Calculated properties

Compound, Symmetry, Case, Functional, Remark, Result, experimental value
Ta2TiVO8, Cmmm, -, LDA+U, -, theoretical electronic band gap 0.00 eV, -
Ti4PtGa, I422, +0.8% biaxial strain in the (110) plane, r²SCAN, -, average volume per atom 16.7 Å³ per atom, -
MnFeCu2Te4, P-42m, -, HSE, -, net spin moment 0.10 μ_B/atom, -
ZrCoGe, Pnma, -, r²SCAN, -, average volume per atom 15.3 Å³ per atom, -
Ti₂WAl₂, C2/m, at 15 GPa, LDA, -, N(E) within ~0.2 eV of E_F 0.661 states/eV per atom, -
PbSiCSn, Pmm2, -, GGA-PBEsol, -, enthalpy of formation 0.64 eV/atom, -
Rb₂TeO₂F₄, I4/m, uniaxial strain ε = -2.25% along [100], SCAN, -, average volume per atom 18.6 Å³ per atom, -
RhCu₃, I4/mmm, [100]–[001] shear strain: +1.2%, r²SCAN, -, N(E) within ~0.2 eV of E_F 0.590 states/eV per atom; mean Fermi speed 2.271 10⁵ m/s; elastic strain energy 0.543 meV atom⁻¹; τ_shear 1.168 GPa, -
AuAlSnSe₄, C2, I4̄ atomic arrangement, B1WC, -, strong-absorption onset (α = 10 μm⁻¹) 1.973 eV; optical reflectivity at a wavelength of 589 nm 35.04 %; RI at 589 nm 3.733; imaginary part of the refractive index at 589 nm 0.764; RI at 193 nm 2.316; imaginary part of the refractive index at 193 nm 2.014, -
ordered Ga₀.₅In₀.₅Bi, Ama2, -, PET-OMAD-S (machine-learned potential), -, G_VRH 14.92 GPa; Hill-averaged Young's modulus 39.43 GPa; ν_H 0.321; polycrystalline longitudinal sound velocity 2.803 km s⁻¹; transverse acoustic velocity v_T in polycrystalline form 1.439 km s⁻¹; Debye temperature (elastic) 147.1 K, -
Si₂C₃, C2/m, "+2% [100] uniaxial strain, lateral dimensions fixed", GFN1-xTB (tight binding), -, elastic strain energy 4.482 meV atom⁻¹; stress along the uniaxial loading direction (positive for tension) 5.576 GPa, -
LiTaO2, P3m1, P3m1 order with 25% unlike pairs, r²SCAN, -, ρ 9.533 g cm⁻³; average nearest-neighbor distance ⟨d_NN⟩ 2.050 Å; unit-cell edge length a 2.916 Å; lattice parameter c 20.81 Å, -
Ti₂ZnN, Cmcm, -, r²SCAN, -, average volume per atom 12.6 Å³ per atom, -
Ge₂N₂O, Imm2, ε_biax = +2% in the (100) plane, PBEsol+D3(BJ), -, reciprocal of the direction-averaged inverse hole effective mass 1.303 m_0, -
CoNi, Pmma, at 20 GPa, PET-OMat-S (machine-learned potential), -, G_VRH 142.9 GPa; Hill-averaged Young's modulus 370.2 GPa; ν_H 0.295; polycrystalline longitudinal sound velocity 7.025 km s⁻¹; transverse acoustic velocity v_T in polycrystalline form 3.787 km s⁻¹; Debye temperature (elastic) 588.1 K, "CoNi (fcc, Fm-3m) at ambient pressure: shear modulus = 69.6 GPa, Young's modulus = 183.4 GPa (tensile test)"
antiperovskite Sr₃SnO, -, -, HSE12s, doubtful: the gap is so narrow that the bands may be crossed or inverted, theoretical electronic band gap 0.13 eV, -
NiTlTe, C2/m, on the lattice of NiTlSe, HISS, -, theoretical electronic band gap 0.00 eV, -
Ba2MgF6, I4/mmm, -, PET-MAD-S 1.6 (machine-learned potential), -, elastic constant C44 38.56 GPa; ν_H 0.261; polycrystalline longitudinal sound velocity 4.795 km s⁻¹; transverse acoustic velocity v_T in polycrystalline form 2.729 km s⁻¹; Debye temperature (elastic) 368.4 K, -
Heusler Co₂MnGa, -, -, rMGGAC, -, net spin moment 1.14 μ_B/atom, "saturation moment per atom = 1.012 μB (L21 full Heusler (Cu2MnAl type), magnetometry)"
SrSnCuSe₃, P2₁/m, -, GGA-PBEsol, -, average volume per atom 24.7 Å³ per atom, -
C6H12CuN2O8, P-1, -, rVV10, -, net spin moment 0.03 μ_B/atom, -
RhAu8, I4/mmm, +3% uniaxial strain along [001], r²SCAN, -, average volume per atom 17.2 Å³ per atom, -
BiSb₃P₄Te₄, P1, -, B3PW91, -, theoretical minimum direct band gap 1.242 eV, -
Zr8Co3Cu, C222, +0.5% biaxial strain in the (010) plane, r²SCAN, -, "N(E) within ~0.4 eV of E_F 1.137 states/eV per atom; elastic strain energy 0.219 meV atom⁻¹; average in-plane normal stress (+ tensile, − compressive) 0.451 GPa", -
Nb4CrMoB4, P4/m, on the lattice of Nb4CrCuB4, HSE, -, elastic constant C33 563.9 GPa; elastic constant C44 246.6 GPa; ν_H 0.220; polycrystalline longitudinal sound velocity 8.625 km s⁻¹; transverse acoustic velocity v_T in polycrystalline form 5.165 km s⁻¹; Debye temperature (elastic) 757.8 K, -
Cs₂YScSe₄, P3̄m1, ε_biax = +1.2% in the (112̄0) plane, HSE, -, unit-cell edge length a 4.176 Å; lattice parameter c 16.75 Å; ρ 4.744 g cm⁻³; average nearest-neighbor distance ⟨d_NN⟩ 3.018 Å; min. Sc–1NN distance 2.783 Å; largest Sc–ligand distance in the first coordination shell 2.810 Å, -
LaCoPb, P4/nmm, -, TM, -, net spin moment 0.47 μ_B/atom, -
Ca₄PbO₅, I4, -, HSE, -, theoretical electronic band gap 3.47 eV, -
TiNiAl₆, C2/m, "ordering with C2/m symmetry, 50% of pairs unlike", r²SCAN, -, average volume per atom 14.8 Å³ per atom, -
Kr, Fm3̄m, at 4 GPa, rVV10, -, theoretical minimum direct band gap 7.136 eV, "Kr (solid, Fm-3m) at ambient pressure: band gap = 11.6 eV (single crystal)"
Sn₃SSe₂Te₃, P3m1, -, r²SCAN+rVV10, -, ρ 5.945 g cm⁻³; average nearest-neighbor distance ⟨d_NN⟩ 2.789 Å; unit-cell edge length a 3.949 Å; lattice parameter c 19.22 Å; mean distance d_avg of the 6 nearest atoms from the Sn site 2.818 Å, -
Ag₂ZnCl₄, C2, -, CAM-B3LYP, -, theoretical electronic band gap 6.68 eV, -